Computed values

Formula, Space group, Case, Method, Calculated bandgap [eV], experiment
cubic BaO4S, -, -, DFT-PBE, 4.55, -
Pt2Se6Sn, P-3m1, +3% biaxial strain in the (0001) plane, DFT (r2SCAN), 0.00, -
MgSc6HfO12, C2, -, DFT-PBE, 3.89, -
ferroelectric orthorhombic O2Zr, -, -1.5% biaxial strain in the (001) plane, PBE0@PBE, 6.66, unstrained O2Zr (P21/c): band gap 5.5 eV
CdS3Se3Zn5, Cm, -1.5% biaxial strain in the (001) plane, DFT-PBE, 1.45, -
As3Ga5InP3, Pm, "+3% uniaxial strain along [001], other dimensions held", PBE0@PBE, 1.81, -
Cl4Zr, P2/c, -, HSE06@PBE, 5.18, -
Ir2RuW, Pmm2, +1% uniaxial strain along [001], DFT-PBEsol, 0.00, -